DFT results

| Crystal | Symmetry | System | Functional | Remark | Computed smallest direct gap [eV] | measured |
|---|---|---|---|---|---|---|
| LiAgCl2 (110) | P4/mmm | film 5.3 angstroms in thickness | GGA-PBEsol | - | 2.680 | - |
| TlVO3 (010) | Pbcm | film 16.4 angstroms in thickness | GGA-PBEsol | - | 2.686 | - |
| ZnGeN2 (11-20) | R3m | film 9.7 angstroms in thickness | r²SCANh | - | 1.095 | bulk ZnGeN2 (Pna21): band gap 3.4 eV (direct) |
| skippenite (Bi2Se2Te) | - | nanosheet, layer count 1 | r²SCAN+D4 | - | 1.652 | bulk Bi2Se2Te (alloy, R-3m): band gap 0.25 eV (ARPES at 10-80 K) |
| Ga2NP (11-20) | P3m1 | film 3.6 angstroms in thickness | DFT-LDA | - | 2.200 | - |
| AlIn5As6 | Cm | - | GGA-PBE | doubtful: the gap is so narrow that the bands may be crossed or inverted | 0.034 | - |
| antifluorite Li2Se | Fm-3m | (110) surface, 12.8 Å film | HSE06@PBE | - | 4.000 | - |
| InAl2P3 (11-20) | P3m1 | film 4.0 angstroms in thickness | PBEsol+D3(BJ) | - | 2.270 | - |
| BN | P-6m2 | nanosheet, 4 monolayers | rev-vdW-DF2 | - | 4.400 | BN (hexagonal (layered), P63/mmc): smallest direct gap 6.42 eV (film, 300 K, photocurrent excitation spectroscopy) |
| ordered MoS1.5Se0.5 | P2_1/m | nanosheet, layer count 1 | optB88-vdW | - | 1.673 | - |
| InAlGaAs3 | C2221 | - | HSE06@PBE | - | 1.282 | - |
| perovskite NaMgF3 (100) | Pnma | film 11.0 angstroms in thickness | r²SCAN | - | 6.814 | - |
| K2Sb2HfS6 (10-10) | P-3 | film 17.6 angstroms in thickness | B3LYP+D3(BJ) | - | 2.702 | - |
| ordered AlP0.5As0.5 | P3m1 | - | GGA-PBE | - | 1.938 | - |
| NaC | I4_1/acd | - | HSE06@PBE | - | 4.718 | - |
| LiBeAs (100) | P4/nmm | film 11.2 angstroms in thickness | HSE | - | 2.305 | - |